compound & space group & case & functional & remark & result & experimental value \\
\hline
Al31W & Pm-3m, no. 221 & - & r2SCAN & - & calculated density 3.33 g cm⁻³; energy above the lowest-energy combination of other phases 29 meV per atom; total DOS at the Fermi energy 0.38 per eV per atom & - \\
Ni3Fe5 & P4/mmm, no. 123 & (001) surface & r2SCAN & - & surface energy 2.5 J m-2 & - \\
Ag16Mg8Ge7SiO32 & I-4 & (100) surface & r2SCAN & perhaps lowered by a distortion & surface energy 1.1 J m-2 & - \\
Sn2Rb2Te3 & P2_1/c, no. 14 & - & r²SCAN+rVV10 & - & calculated density 4.76 g cm⁻³; energy above the lowest-energy combination of other phases 45 meV per atom; E_coh per atom 3.01 eV/atom & - \\
GaZnAgTe3 & C222, no. 21 & - & r²SCAN+rVV10 & - & magnetic moment per atom 0.0 μB/atom & - \\
MnCs2Cl4F2 & I4/mmm, no. 139 & - & r²SCAN+U+rVV10 & - & heat of formation -2.1 eV/atom & - \\
RbMgCO3F & P-62m, no. 189 & - & r2SCAN & - & mean atomic volume 13 Å³/atom & volume 13.21 Å³/atom (293 K, diffraction) \\
Y3GaS6 & Cmc21 & - & r2SCAN & - & heat of formation -2.0 eV/atom & - \\
MoSc3O6 & R-3, no. 148 & - & r2SCAN & - & bulk modulus B0 187 GPa & - \\
HgCs2SiTe4 & I-42m, no. 121 & - & r²SCAN+rVV10 & - & calculated density 5.56 g cm⁻³; energy above the lowest-energy combination of other phases 6 meV per atom; E_coh per atom 2.82 eV/atom & - \\
Na4SiO4 & P-1 & - & r²SCANh & - & mean atomic volume 13 Å³/atom & volume 12.71 Å³/atom (diffraction) \\
Ni4GeSi3 & P21/m & - & r2SCAN & - & bulk modulus B0 172 GPa & - \\
Zr6C3O2 & C2/m & - & r2SCAN & - & heat of formation -1.7 eV/atom & - \\
niobium monosulfide & P-6m2, no. 187 & - & PBEsol & - & calculated density 6.84 g cm⁻³; energy above the lowest-energy combination of other phases 24 meV per atom; total DOS at the Fermi energy 0.62 per eV per atom & - \\
diindium pentatelluride(I) & - & - & QSGW & - & minimum direct band gap (QSGW) 1.84 eV & - \\
Al5MgSc2 & P4/mmm, no. 123 & - & r2SCAN & - & calculated density 2.90 g cm⁻³; energy above the lowest-energy combination of other phases 22 meV per atom; E_coh per atom 3.88 eV/atom; total DOS at the Fermi energy 0.34 per eV per atom & - \\
ZnNi3 & P6_3/mmc, no. 194 & - & r2SCAN & - & theoretical E_gap 0.0 eV & - \\
AlZn2Ti5 & P4/mmm, no. 123 & - & r2SCAN & - & theoretical E_gap 0.0 eV & - \\
Y2SiCl2 & R-3m, no. 166 & - & HSE06+D3 & - & mean atomic volume 25 Å³/atom & - \\
AlAgMg2 & Fm-3m, no. 225 & (331) surface & r2SCAN & - & work function 3.9 eV & - \\
Bi2Sr2Se5 & P-3m1, no. 164 & - & r²SCAN+rVV10 & - & calculated density 6.15 g cm⁻³; energy above the lowest-energy combination of other phases 36 meV per atom; E_coh per atom 3.77 eV/atom & - \\
Ga2RuCe & Cmcm, no. 63 & - & r2SCAN & - & magnetic moment per atom 0.0 μB/atom & - \\
AlTe & P63/mmc & no spin & r²SCAN+rVV10 & - & mean atomic volume 31 Å³/atom & - \\
CuCdAlS3 & Cm & Mn on Al's site & r²SCAN, against HSE06's band edges & - & EA − EV 0.71 eV; depth of the defect's deepest level from the nearer band edge 0.71 eV; defect luminescence band maximum 1.12 eV; classical carrier capture barrier ΔEb 3.33 eV & - \\
LaSr2N2 & R-3m, no. 166 & - & rev-vdW-DF2 & - & mean atomic volume 25 Å³/atom & - \\
Fe2VSe4 & C2/m & - & r2SCAN & - & magnetic moment per atom 0.0 μB/atom & - \\
tetragonal barium peroxide & - & Cs dopant on a Ba site (CsBa) & r²SCAN, against HSE06's band edges & - & EA − EV 1.31 eV; depth of the defect's deepest level from the nearer band edge 1.31 eV; defect luminescence band maximum 1.28 eV; classical carrier capture barrier ΔEb 0.33 eV & - \\
Rh3NdSb2 & C2/m, no. 12 & - & r2SCAN & - & modulus of rigidity 56 GPa; elastic modulus 148 GPa & - \\
Zr6CrY17O36 & P1, no. 1 & - & r2SCAN & - & calculated density 5.19 g cm⁻³; energy above the lowest-energy combination of other phases 107 meV per atom; E_coh per atom 7.14 eV/atom & - \\
BaCa2(CO3)2F2 & Cmcm & (110) surface & r²SCAN+rVV10 & about 1.7 eV more on a face of like energy & semilocal electron affinity χ = E_vac − EC 0.03 eV; IE (semilocal DFT) 5.42 eV & - \\
Fe6Si2B & P-62m & - & r2SCAN & - & calculated density 6.94 g cm⁻³; energy above the lowest-energy combination of other phases -21 meV per atom; E_coh per atom 5.10 eV/atom; total DOS at the Fermi energy 0.36 per eV per atom & - \\
SrZrGe2O7 & C2 & - & r²SCAN+rVV10 & - & calculated density 4.78 g cm⁻³; energy above the lowest-energy combination of other phases 28 meV per atom; E_coh per atom 5.98 eV/atom & - \\